We ran DFT (PBEsol) on monoclinic Ni2Ti3Cu3Al2 (Pm, #6) (remark: doubtful: it relaxed to a cell whose proportions differ from the given one's by over 8%) and found that its average volume per atom is 13 Å3/atom.

When tetragonal Ni3AgIn5 (I-4m2, #119) is calculated with DFT (PBEsol), the formation energy per atom is -0.1 eV/atom.

We ran HSE06 hybrid DFT on hexagonal NiWSb2 (P63/mmc, #194) and found that its density of states N(E) averaged over approximately EF ± 0.2 eV is 0.267 states/eV per atom, its isotropic shear modulus μ (Hill approximation) is 73.31 GPa, its polycrystalline Young's modulus (Hill) is 188.7 GPa, its C11 is 207.2 GPa, its C12 is 100.8 GPa and its C13 is 121.3 GPa.

When orthorhombic RuNiCu5Al (Pmm2, #25) is calculated with optPBE-vdW, the density of states N(E) averaged over approximately EF ± 0.2 eV is 0.794 states/eV per atom.

When Zr4PtIn2Ga (I4/mmm) is calculated with r2SCAN meta-GGA, the formation energy per atom is -0.6 eV/atom.

We ran r2SCAN meta-GGA on monoclinic La4Bi3Te (P2/c, #13) ((100) biaxial strain, ε = -1%) and found that its average volume per atom is 36 Å3/atom.

When orthorhombic PtCo3Si8 (Cmmm, #65) is calculated with LDA (VWN), the density of states N(E) averaged over approximately EF ± 0.4 eV is 0.292 states/eV per atom.

We ran r2SCAN meta-GGA on tetragonal Y2Hf3TiRh6 (I4mm, #107) and found that its a-axis length is 4.524 Å, its length of lattice vector c is 20.90 Å, its crystallographic density Dx is 10.70 g/cm^3 and its mean nearest-neighbour (NN) spacing is 2.764 Å.

When β1-Cu3Al (Fm-3m, #225) ((110) biaxial strain, ε = +0.75%) is calculated with r2SCAN meta-GGA, the crystallographic density Dx is 7.393 g/cm^3, the mean nearest-neighbour (NN) spacing is 2.503 Å, the minimum first-shell coordination distance d_min of Al is 2.503 Å, the maximum first-shell bond length around aluminum is 2.523 Å and the strain perpendicular to the (110) plane is -0.461 %.

When orthorhombic IrF4 (Fdd2, #43) (2.5 GPa) is calculated with DFT (PBEsol), the density of states N(E) averaged over approximately EF ± 0.2 eV is 0.647 states/eV per atom and the spin polarization around the Fermi energy is -94.35 %.

We ran r2SCAN meta-GGA on rhombohedral Pb4STe3 (R-3m, #166) ((0001) biaxial strain, ε = +3%) and found that its harmonic mean of the directional hole effective masses is 0.149 mₑ, its E(ε) − E(0) is 11.39 meV per atom and its average in-plane stress (tensile positive) is 1.824 GPa.

We ran rVV10 on α-O (C2/m) (-1.5% biaxial strain in the (100) plane) and found that its maximum first-shell bond length around oxygen is 1.228 Å and its strain perpendicular to the (100) plane is 1.625 %.

We ran HSE06 hybrid DFT on Sn4PbTe5 (I4/mmm) and found that its computed Eg is 0.4 eV.

We ran r2SCAN meta-GGA on orthorhombic CN (Pnnm, #58) (16 GPa) and found that its computed lowest direct band-gap energy E_dir is 5.166 eV.

We ran DFT (PBEsol) on Hf2Ni2AlAs (I-42d) (+2% uniaxial strain along [001]) and found that its harmonic mean of the directional hole effective masses is 0.545 mₑ, its E(ε) − E(0) is 3.981 meV per atom and its σ_uniaxial (tensile > 0) is 3.826 GPa.

When rhombohedral K2BaSnI6 (R3, #146) is calculated with GLLB-SC, the computed lowest direct band-gap energy E_dir is 4.662 eV.

When tetragonal MnNi2Al3 (P4/mmm, #123) is calculated with HSE06 hybrid DFT (remark: not the ground state), the computed Eg is 0.0 eV.

When hexagonal CsScS2 (P63/mmc, #194) is calculated with DFT (PBEsol) (remark: without LO-TO splitting), the maximum zone-center phonon frequency (no LO-TO splitting) is 356 cm⁻¹.

When Rb2Cd2PAs (P3m1) is calculated with PET-MAD-S 1.6 (machine-learned potential), the frequency of the lowest Γ-point optical mode (negative values denote imaginary frequencies) is 19.08 cm⁻¹.

When AuAg (P21/m) is calculated with r2SCAN meta-GGA, the formation energy per atom is -0.1 eV/atom. Experiment gives Ag0.5Au0.5 (alloy, Fm-3m) a formation enthalpy of -0.95 kcal/mol, or -0.0412 eV/atom (solid solution).

When rhombohedral Ca3NiVO6 (R-3c, #167) is calculated with r2SCAN meta-GGA, the crystallographic density Dx is 4.216 g/cm^3, the mean nearest-neighbour (NN) spacing is 2.060 Å, the a-axis length is 9.192 Å, the length of lattice vector c is 10.52 Å and the ⟨d⟩ from the V site to its 6 NNs is 1.931 Å.

We ran DFT (PBEsol) on orthorhombic UPt2 (Cmcm, #63) and found that its formation energy per atom is -0.6 eV/atom.

We ran r2SCAN meta-GGA on orthorhombic WAs (Pnma, #62) ((001) biaxial strain, ε = +2%) and found that its maximum first-shell bond length around tungsten is 2.781 Å and its strain perpendicular to the (001) plane is -1.637 %.

When orthorhombic Mg2Zn3S5 (Imm2, #44) is calculated with GW (G0W0 from r²SCAN), the computed Eg is 4.0 eV.

We ran SevenNet-l3i5+D3(BJ) (machine-learned potential) on CIN (Pmmn) (remark: doubtful: it relaxed to a cell whose proportions differ from the given one's by over 8%) and found that its average volume per atom is 26 Å3/atom.

When RbErS2 (R-3m) (at 2 GPa) is calculated with SOGGA, the average volume per atom is 25 Å3/atom. Experimentally, RbErS2 (R-3m) at ambient pressure has a volume of 26.67 Å³/atom (293 K, diffraction).

We ran WC on orthorhombic Ta2CoIrGe2 (Pmc21, #26) ((100) biaxial strain, ε = +1.2%) (remark: doubtful: the average over energy may be far from the value at the Fermi level itself, and can even change the other way) and found that its density of states N(E) averaged over approximately EF ± 0.4 eV is 0.449 states/eV per atom.

We ran r²SCAN+rVV10 on MnGeO2 (Cmc21) (-2% biaxial strain in the (010) plane) (remark: doubtful) and found that its harmonic mean of the directional hole effective masses is 2.002 mₑ.

We ran r2SCAN meta-GGA on hexagonal Co2Si (P-62m, #189) and found that its average volume per atom is 11 Å3/atom. In experiments on Co2Si (Pnma), the volume is 10.89 Å³/atom (diffraction).

When hexagonal Hf5Ta (P-62m, #189) is calculated with DFT (PBEsol), the computed Eg is 0.0 eV.

We ran SOGGA on rhombohedral LaCdPS (R-3m, #166) and found that its average electron effective mass is 0.19 mₑ.

When tetragonal Sc2Pd3ZnSi4 (P-4m2, #115) (in the unit cell of Y2Pd3ZnSi4) is calculated with MACE-MPA-0 (machine-learned potential), the isotropic shear modulus μ (Hill approximation) is 18.45 GPa, the polycrystalline Young's modulus (Hill) is 51.94 GPa, the C11 is 127.1 GPa, the C12 is 51.64 GPa, the C13 is 95.84 GPa and the C33 is 146.6 GPa.